Calculated properties

Crystal; Symmetry; System; Functional; Remark; Result; experimental value
ordered In₀.₅Al₀.₅N; Cm, no. 8; +3.6% uniaxial deformation along [010], cell otherwise fixed; r²SCAN; -; "hole conductivity effective mass (directional harmonic mean) 0.486 m_0; strain energy E_s 14.07 meV per atom; uniaxial tensile stress (negative in compression) 9.682 GPa"; -
ordered Na₀.₅Li₀.₅GaSe₂; C222₁, no. 20; -; PBEsol; -; volume 25.5 Å³ per atom; -
Cd5Hg2SeTe6; Imm2; -; Stillinger-Weber (force field); -; K_0 44 GPa; -
AgCu5Sn2; Pm; +2% biaxial strain in the (010) plane; PET-MAD-S 1.6 (machine-learned potential); -; volume 15.2 Å³ per atom; -
marcasite-type NiAs₂; -; (001) plane strained biaxially by +2.4%, remaining dimensions unchanged; LDA (VWN); -; average DOS within approximately ±0.2 eV of the Fermi level 0.428 states/eV per atom; -
YGa₃N₄; P3m1, no. 156; -; PBE0@PBE; -; calculated minimum direct band gap 3.429 eV; -
NaSn₂As₂; R-3m, no. 166; +2.4% uniaxial deformation along [1-100], cell otherwise fixed; PW91; -; "average DOS within approximately ±0.2 eV of the Fermi level 0.350 states/eV per atom; strain energy E_s 3.221 meV per atom; uniaxial tensile stress (negative in compression) 1.474 GPa"; -
ZrRuBi; P-62m, no. 189; at p = 4 GPa; PET-OMat-S (machine-learned potential); -; volume 19.9 Å³ per atom; -
brunogeierite (GeFe₂O₄); -; uniaxial strain ε = +1.6% along [111]; PBE; -; "average DOS within approximately ±0.4 eV of the Fermi level 0.486 states/eV per atom; spin polarization P close to the Fermi level -98.89 %; maximum spin magnetic moment on a single atom 3.603 Bohr magnetons; strain energy E_s 0.892 meV per atom; uniaxial tensile stress (negative in compression) 1.827 GPa"; GeFe2O4 (Fd-3m): ordered moment 3 μB (for Fe, give or take 0.1, in a non-coplanar order with six propagation vectors, by neutron diffraction, on a single crystal)
HfTiO4; R-3m; -; WC; -; calculated bandgap energy 1.48 eV; HfTiO4 (orthorhombic, Pbcn): optical gap 3.42 eV (film, annealed, indirect allowed transition, XPS Hf:Ti 0.38:0.62, optical absorption)
ordered CuIn₀.₅Al₀.₅O₂; P-3m1, no. 164; (10-10) plane strained biaxially by -1.5%; PBEsol; -; calculated minimum direct band gap 1.497 eV; -
GeSiO4; Cmmm; +2.4% uniaxial strain along [100]; PBEsol; -; "strain energy E_s 6.997 meV per atom; uniaxial tensile stress (negative in compression) 10.49 GPa"; -
Sr₂HfRuO₆; C2/m, no. 12; -; MACE-MPA-0 (machine-learned potential); -; frequency of the lowest Γ-point optical mode (negative values denote imaginary frequencies) 55.54 cm⁻¹; -
ordered Sn₀.₅Ge₀.₂₅Si₀.₂₅; Pmm2, no. 25; (001) plane strained biaxially by +0.5%; GFN1-xTB (tight binding); -; "strain energy E_s 0.303 meV per atom; average of the two in-plane principal stresses (tension taken as positive) 0.371 GPa"; -
Ti₅Te₂Se₂; C2/m, no. 12; (100) plane strained biaxially by -1.2%; PET-OMAD-S (machine-learned potential); -; "strain energy E_s 2.330 meV per atom; average of the two in-plane principal stresses (tension taken as positive) -1.624 GPa"; -
K₂AgF₄; C2/m, no. 12; -; PBE; -; relative energy vs. the Cmmm polymorph -56.09 meV per atom; -
NaBr; Fm-3m, no. 225; cell parameters taken from NaCl; PBEsol+SOC; -; average electron effective mass 0.29 m_0; -
CdO; P4/nmm, no. 129; -; LDA; without LO-TO splitting; highest phonon wavenumber at q = 0 (without LO–TO splitting) 448 cm⁻¹; CdO (rocksalt, Fm-3m): highest zone-centre phonon 262 cm⁻¹ (infrared measurements)
ordered Hg₀.₅Zn₀.₅S₀.₅Se₀.₅; R3m, no. 160; (0001) plane strained biaxially by -1%; PET-OMAD-S (machine-learned potential); -; volume 23.4 Å³ per atom; -
NbHfO₄; Cmmm, no. 65; cell parameters taken from NbTiO₄; PBE; -; frequency of the lowest Γ-point optical mode (negative values denote imaginary frequencies) -95.65 cm⁻¹; -
FeNiB; Ima2, no. 46; at p = 8 GPa; PBEsol; -; "lattice parameter a 4.149 Å; unit-cell edge length b 4.955 Å; length of lattice vector c 4.930 Å; mass density 8.215 g/cc; ⟨d_NN⟩ 2.097 Å; shortest B–neighbor distance in the first coordination shell 2.074 Å"; -
Hf₂Zr; P-3m1, no. 164; at p = 1 GPa; PBE; -; "lattice parameter a 3.203 Å; length of lattice vector c 15.25 Å; mass density 10.98 g/cc; ⟨d_NN⟩ 3.131 Å; avg. NN distance at the Zr site (3 neighbors) 3.148 Å"; -
hexagonal Y₂O₃; P-3m1, no. 164; -; PBEsol; without LO-TO splitting; highest phonon wavenumber at q = 0 (without LO–TO splitting) 504 cm⁻¹; Y2O3 (Ia-3): highest zone-centre phonon 592 cm⁻¹ (powder, Raman)
Bi₂WO₆; Cmce, no. 64; -; PET-OMat-S (machine-learned potential); -; volume 14.1 Å³ per atom; Bi2WO6 (Pca21): volume 13.55 Å³/atom (diffraction)